{"compound": "CaF6Hf", "space_group": "P-31c", "method": "hybrid DFT (HSE06)", "formation energy [eV per atom]": -4.03}
{"compound": "LiScBr4", "space_group": "Pmc21", "method": "DD-r2SCANH with spin-orbit coupling", "excess of the least direct gap over the band gap by DD-r2SCANH [eV]": 0.00}
{"compound": "InLa3", "space_group": "I4/mmm", "method": "DFT (r2SCAN)", "volume [Å³ per atom]": 32.5, "experiment": "InLa3 (Pm-3m): volume 32.88 Å³/atom (diffraction)"}
{"compound": "IrNiSc", "space_group": "Imma", "method": "DFT (r2SCAN)", "magnetic moment [μB per atom]": 0.00}